hexagonal Pt3Ti2Hf3 [P6_3/mcm], neutral Pt monovacancy, supercell of 32 atoms | DFT (r2SCAN) | average outward displacement of the defect's nearest neighbors: 0.006 Å | max. displacement of host atoms: 0.141 Å
Ca3SiO5 [P63mc], Cl substituting for O (site 3 of 3), 1 in 20 | SevenNet-l3i5+D3(BJ) (machine-learned potential) | substitutional energy: 4.35 eV
LaRhPtAl2 [P4/nmm], neutral La vacancy, 30-atom cell | MS-B86bl | DOS near E_F (about ±0.4 eV): 0.521 states/eV per atom
orthorhombic W3Ta [Immm] | DFT-LDA (remark: doubtful: it includes the strain energy of another functional's geometry) | formation enthalpy: -0.09 eV per atom
ZrCuSn [P63mc], (11-20) surface, 8.8 Å film | SOGGA | work function: 4.22 eV
trigonal SnPbMgSe3 [P3m1], (11-20) facet, 4.1 Å thick layer | DFT-LDA | electron affinity: 3.62 eV
NbSe2 [P63/mmc] | vdW-DF-cx | DOS near E_F (about ±0.4 eV): 0.639 states/eV per atom
tetragonal MoAl2O6 [P4_2/mnm], (001) facet, 17.1 Å thick layer | hybrid DFT (HSE06) | calculated minimum direct band gap: 2.551 eV
Cu3Ag2, (101) film, about 8 Å thick, with titanium in place of the outermost silver | vdW-DF-cx | DOS near E_F (about ±0.2 eV): 0.650 states/eV per atom | spin polarisation of the electronic states near the Fermi level: 12.60 % | maximum spin magnetic moment on a single atom: 0.717 Bohr magnetons
rhombohedral CoLa2Ba2Te2O12 [R-3], neutral La monovacancy, supercell of 38 atoms | DFT (PBEsol) | M_tot per cell: 9 Bohr magnetons | maximum spin magnetic moment on a single atom: 2.923 Bohr magnetons
monoclinic Al3GaN4 [Cc], neutral antisite Ga on the Al sublattice (site 3 of 3), supercell of 32 atoms | DFT (r2SCAN) | calculated widest DOS gap near the Fermi level E_F: 3.848 eV | calculated HOMO-LUMO gap: 3.848 eV [lab value: Al0.75Ga0.25N (alloy, wurtzite, P63mc): band gap = 5.25 eV (film, 300 K, deep-UV photoluminescence)]
triclinic Y2La4O9 [P1], S dopant on an O site (site 8 of 9), sublattice concentration 1/18 | HISS | calculated widest DOS gap near the Fermi level E_F: 5.628 eV | calculated HOMO-LUMO gap: 5.628 eV
orthorhombic InBi3Se6 [Cmc2_1], (110) facet, 8.9 Å thick layer | SCAN+rVV10 | calculated minimum direct band gap: 1.666 eV
Pt2Fe3, (001) film, slab thickness ca. 9 Å, Miller indices {100} in the underlying cubic lattice, Co substitution at the outermost Fe positions | vdW-DF-cx+SOC | net magnetization: 1.49 Bohr magnetons per atom
orthorhombic SrO2 [Immm], (100) facet, 6.3 Å thick layer | DFT (r2SCAN) | calculated bandgap energy: 1.93 eV
NbCoB2 [Pnma], (010) surface, 4.7 Å film | r²SCAN+rVV10 | surface energy per unit area: 3.67 J/m^2
monoclinic CuSbS2 [C2/c], (001) facet, 10.6 Å thick layer | hybrid DFT (HSE06) (remark: doubtful: it includes the strain energy of another functional's geometry) | surface energy per unit area: -0.01 J/m^2
hexagonal Ni3Fe2Ca [P6/mmm], Hf dopant on a Ca site, sublattice concentration 1/6 | DFT (PBEsol) | substitutional energy: -0.55 eV
orthorhombic Pd2Pt2La3Ge4 [Immm] | rMS-RPBEl | DOS near E_F (about ±0.4 eV): 0.652 states/eV per atom
Co3Ga2Al [P4/mmm], neutral O interstitial, 24-atom cell | WC | DOS near E_F (about ±0.4 eV): 0.583 states/eV per atom
orthorhombic NiZr3O [Cmcm], Ge dopant on a Ni site, sublattice concentration 1/6 | DFT-LDA (remark: doubtful: it includes the strain energy of another functional's geometry) | substitutional energy: -0.58 eV
rhombohedral Ni3Ge2 [R-3m], (0001) facet, 6.1 Å thick layer | PET-OMat-S (machine-learned potential) | surface energy per unit area: 1.23 J/m^2
trigonal CrNb2Ta3C6 [P3m1], neutral antisite Ta on the Nb sublattice (site 2 of 2), supercell size: 48 atoms, reference: pure elements | DFT (r2SCAN) | energy of formation: -0.11 eV
orthorhombic ZnHgS2 [Pmn2_1] | DFT (r2SCAN) | formation enthalpy: -0.60 eV per atom